At the PET-OMAD-S (machine-learned potential) level, CNNbZr (P4/mmm, tetragonal) (superlattice with a 1 + 1 repeat) shows a volume of 11.5 Å³/atom.
At the PBE0 level, ordered W$_{0.5}$Mo$_{0.5}$SeS (P3m1, trigonal) (superlattice with a 4 + 4 repeat) shows a calculated bandgap of 1.79 eV. Experimentally, W0.5Mo0.5SeS (alloy, P63/mmc) has an optical gap of 1.74 eV (nanostructure, UV-Vis absorbance).
According to rVV10, a 2D form of Sb$_{2}$SnTe$_{4}$ (bilayer, one layer rotated by 180°, Te directly above Te) has an adhesion energy between the two layers of 0.244 J/m².
According to MS2, a sheet of C (two layers, parallel, C over a hollow) (remark: doubtful) has a WF of 4.07 eV.
At the DFT (PBEsol) level, GaBP2O8 (P-4) (1 + 1 superlattice) (remark: doubtful) shows a hole effective mass (harmonic mean over directions) of 5.545 m0.
At the DFT (PBEsol) level, alpha-ZrSi (Pnma) (remark: doubtful: the average over energy may be far from the value at the Fermi level itself, and can even change the other way) shows a density of states within about 0.4 eV of the Fermi energy of 0.311 states/eV per atom.
According to LDA (VWN), cubic Laves phase HfNi$_{2}$ has a density of states within about 0.4 eV of the Fermi energy of 0.789 states/eV per atom.
According to r2SCAN meta-GGA, a 2D form of Sb$_{2}$Se$_{2}$Te (bilayer, parallel stacking, Se over Te) (remark: doubtful) has an E$_{vac}$ − E$_{CBM}$ of 4.06 eV.
According to r2SCAN meta-GGA, As$_{2}$BiCo$_{2}$Pd$_{2}$Sb (Pmm2, orthorhombic) (superlattice with a 1 + 1 repeat) has a volume of 17.5 Å³/atom.
According to DFT-LDA, ordered Zr$_{0.5}$Ti$_{0.5}$S$_{2}$ (P$\bar{3}$m1, trigonal) has a volume of 19.1 Å³/atom.
At the PBE+D3(BJ) level, a 2D form of GeSSe (remark: doubtful) shows an E$_{vac}$ − E$_{CBM}$ of 5.48 eV.
According to DFT (PBE), CoNiSi2Ge2 (R-3m) (4 + 4 superlattice) (remark: doubtful: it includes the strain energy of another functional's geometry) has a formation energy of -0.27 eV/atom.
At the rev-vdW-DF2 level, FeB-type HfSi shows a density of states within about 0.4 eV of the Fermi energy of 0.279 states/eV per atom.
At the r2SCAN meta-GGA level, ordered Al$_{0.5}$In$_{0.5}$N (Cm, monoclinic) shows an electron effective mass m* of 0.18 m0.
At the LDA (VWN) level, CuFeNi$_{3}$Y (P$\bar{6}$m2, hexagonal) shows a density of states within about 0.4 eV of the Fermi energy of 0.902 states/eV per atom, a spin polarisation in the vicinity of the Fermi level of -37.46 % and a maximum spin magnetic moment on a single atom of 2.260 μB.
According to PBE+D3(BJ), a sheet of WSSe (two layers, parallel, S over W) has a unit-cell edge length a of 3.218 Å, a mean nearest-neighbor separation of 2.454 Å, a thickness t measured between outermost atomic centres of 9.474 Å and a distance between the centres of the two layers of 6.212 Å.